First-principles data

Hg₅S₃Te₂ (R3m, rhombohedral) by DFT (r2SCAN) -> average volume per atom 29.7 Å3/atom
SrCaSi (Pnma, orthorhombic), (001)-plane biaxial strain: +2% by PET-MAD-S 1.6 (machine-learned potential) -> average volume per atom 31.0 Å3/atom; vs observed: unstrained SrCaSi (Pnma): volume = 30.63 Å³/atom (diffraction)
HfZrO4 (P-4m2), +1.6% biaxial strain in the (001) plane by DFT-LDA -> energy difference ΔE with respect to the unstrained lattice 10.36 meV/atom, mean biaxial stress (tension positive) 9.393 GPa
NiMn (P4/mmm, tetragonal), uniaxial ε_[001] = +1.5%, ε⊥ = 0 by DFT (PBEsol) (remark: doubtful) -> electronic DOS in a window of about ±0.4 eV centered on the Fermi energy 0.946 states/eV per atom
lanthanum copper oxysulfide (P4/nmm, tetragonal), (110)-plane biaxial strain: +1.5% by DFT (PBE) -> harmonic average of the effective mass of holes over crystal directions 0.855 m₀, energy difference ΔE with respect to the unstrained lattice 2.946 meV/atom, mean biaxial stress (tension positive) 1.939 GPa
Sc₂GaN₃ (P3̄m1, trigonal), in the Sc₂AlN₃ lattice by DFT (r2SCAN) -> calculated energy band gap 1.01 eV
LiLaTi₂O₆ (I4̄2m, tetragonal) by DFT (PBEsol) -> crystal density 5.032 g cm⁻³, avg. NN distance rNN 2.038 angstrom, length of lattice vector a 5.363 angstrom, lattice parameter c 7.747 angstrom, Li-site bond length averaged over the 12 nearest neighbours 2.710 angstrom
Cd2ZnS3 (P3m1) by Stillinger-Weber (force field) -> average volume per atom 23.0 Å3/atom
Ga₃Li (Pm3̄m, cubic), (111)-plane biaxial strain: -0.8% by DFT-LDA -> average volume per atom 15.4 Å3/atom
NiCuAl₂ (P4/mmm, tetragonal), uniaxial ε_[001] = +3%, ε⊥ = 0 by DFT (r2SCAN) (remark: without LO-TO splitting) -> highest-frequency Γ mode without LO–TO splitting 332 cm⁻¹
4H-zinc monosulfide by DFT (PBE) -> effective mass of electrons 0.17 m₀; vs observed: ZnS (phase not stated): electron mass = 0.27 m_e
GeSi₄C₅ (P3m1, trigonal) by GFN1-xTB (tight binding) -> average volume per atom 11.5 Å3/atom
ZrNiSi₂ (Pmn2₁, orthorhombic), uniaxially strained by -1.5% along [001] by DFT (PBE) -> electronic DOS in a window of about ±0.2 eV centered on the Fermi energy 0.280 states/eV per atom, energy difference ΔE with respect to the unstrained lattice 1.981 meV/atom, σ (uniaxial, tension positive) -3.097 GPa
InAlPAs (R3m, rhombohedral), (0001)-plane biaxial strain: +2% by DFT (PBEsol) -> average volume per atom 24.7 Å3/atom
W2Mo2SeTe7 (P3m1), -1% biaxial strain in the (0001) plane by HSE06@PBE -> calculated energy band gap 0.96 eV
TiGe (F4̄3m, cubic) by RPBE (remark: doubtful: the cell is unstable against strain in DFT) -> elastic constant C44 -4.89 GPa